Calculations on orthorhombic O9SW2 (#65) with PET-OMat-S (machine-learned potential) (remark: without LO-TO splitting) yield a maximum zone-center phonon frequency (no LO-TO splitting) of 896 cm-1.
With DFT (PBEsol), we obtain for cubic PtSbSc (#216) (constrained to the YPtSb lattice) (remark: without LO-TO splitting) a maximum zone-center phonon frequency (no LO-TO splitting) of 183 cm-1.
Calculations on rhombohedral AsClLaRb (#160) with PET-OMAD-S (machine-learned potential) (remark: without LO-TO splitting) yield a maximum zone-center phonon frequency (no LO-TO splitting) of 174 cm-1.
Calculations on tetragonal Bi2O2Se (bismuth oxyselenide) (#139) (uniaxial [001] strain of +4.5%, laterally clamped) with PBE+D3(BJ) (remark: without LO-TO splitting) yield a maximum zone-center phonon frequency (no LO-TO splitting) of 432 cm-1.
Calculations on ZnHgSeTe (P3m1) (on the lattice of CdHgSeTe) with DFT (PBE) (remark: without LO-TO splitting) yield a maximum zone-center phonon frequency (no LO-TO splitting) of 160 cm-1.
Calculations on tetragonal MoNbSi6W (#107) with PET-OMat-S (machine-learned potential) (remark: without LO-TO splitting) yield a maximum zone-center phonon frequency (no LO-TO splitting) of 416 cm-1.
With SevenNet-l3i5 (machine-learned potential), we obtain for hexagonal AgGa4 (#187) (remark: without LO-TO splitting) a maximum zone-center phonon frequency (no LO-TO splitting) of 140 cm-1.
With SCAN, we obtain for cubic ordered Ge0.125Si0.875 (#215) ((001) in-plane biaxial strain of -2.25%) (remark: without LO-TO splitting) a maximum zone-center phonon frequency (no LO-TO splitting) of 525 cm-1.
Calculations on InP (indium phosphide) ((001) in-plane biaxial strain of +0.5%) with PET-OMAD-S+D3(BJ) (machine-learned potential) (remark: without LO-TO splitting) yield a maximum zone-center phonon frequency (no LO-TO splitting) of 306 cm-1. Measurements on unstrained InP (zinc blende (B3), F-43m) find a highest zone-centre phonon of 306.9 cm⁻¹ (confocal micro-Raman).
With PBE+D4, we obtain for a sheet of Bi2Te3 (remark: without LO-TO splitting) a maximum zone-center phonon frequency (no LO-TO splitting) of 148 cm-1.
With DFT (PBEsol), we obtain for RuNiCuAl3 (Cmcm) (remark: without LO-TO splitting) a maximum zone-center phonon frequency (no LO-TO splitting) of 405 cm-1.
Calculations on cubic Cd4O7Te (#216) with SevenNet-l3i5 (machine-learned potential) (remark: without LO-TO splitting) yield a maximum zone-center phonon frequency (no LO-TO splitting) of 624 cm-1.
Calculations on bct carbon (#139) with DFT (PBEsol) (remark: without LO-TO splitting) yield a maximum zone-center phonon frequency (no LO-TO splitting) of 1326 cm-1. Measurements on C (diamond, Fd-3m) find a highest zone-centre phonon of 1332 cm⁻¹ (single crystal, Raman).
With DFT (PBEsol), we obtain for trigonal MgO3Zn2 (#156) (pressurized to 12 GPa) (remark: without LO-TO splitting) a maximum zone-center phonon frequency (no LO-TO splitting) of 640 cm-1.
Calculations on orthorhombic GaPt2Sb (#31) with SevenNet-0 (machine-learned potential) (remark: without LO-TO splitting) yield a maximum zone-center phonon frequency (no LO-TO splitting) of 185 cm-1.
With DFT (PBE), we obtain for SrCaF4 (R-3m) (+3% biaxial strain in the (0001) plane, other dimensions held) (remark: without LO-TO splitting) a maximum zone-center phonon frequency (no LO-TO splitting) of 310 cm-1.
With DFT (PBEsol), we obtain for hexagonal lithium phosphide (remark: without LO-TO splitting) a maximum zone-center phonon frequency (no LO-TO splitting) of 489 cm-1.
Calculations on orthorhombic ordered TiGa0.5Al0.5 (#65) with r2SCAN meta-GGA (remark: without LO-TO splitting) yield a maximum zone-center phonon frequency (no LO-TO splitting) of 350 cm-1.
Calculations on GaAl6NAs6 (Cm) with GFN1-xTB (tight binding) (remark: without LO-TO splitting) yield a maximum zone-center phonon frequency (no LO-TO splitting) of 495 cm-1.
Calculations on AlB2P2As (I-4m2) with DFT (PBE) (remark: without LO-TO splitting) yield a maximum zone-center phonon frequency (no LO-TO splitting) of 685 cm-1.
With DFT (PBE), we obtain for Pb2TiSnO6 (P4/mmm) (remark: without LO-TO splitting) a maximum zone-center phonon frequency (no LO-TO splitting) of 674 cm-1.
With PET-OMat-S (machine-learned potential), we obtain for tetragonal AlLaSi (#109) (+2% biaxial (001) strain at constant perpendicular cell length) (remark: without LO-TO splitting) a maximum zone-center phonon frequency (no LO-TO splitting) of 395 cm-1. In experiments on unstrained AlLaSi (body-centered tetragonal, LaPtGe-type, I41md), the highest zone-centre phonon is 422 cm⁻¹ (single crystal, 300 K, polarized Raman spectroscopy).
With DFT (PBE), we obtain for fluorite-type LuH2 (Fm-3m) (+0.5% biaxial strain in the (111) plane) (remark: without LO-TO splitting) a maximum zone-center phonon frequency (no LO-TO splitting) of 1173 cm-1. When unstrained LuH2 (Fm-3m) is measured, the highest zone-centre phonon is 1200 cm⁻¹ (powder, Raman spectroscopy).
With MACE-MPA-0 (machine-learned potential), we obtain for orthorhombic O8PbSi2Sn (#47) (remark: without LO-TO splitting) a maximum zone-center phonon frequency (no LO-TO splitting) of 814 cm-1.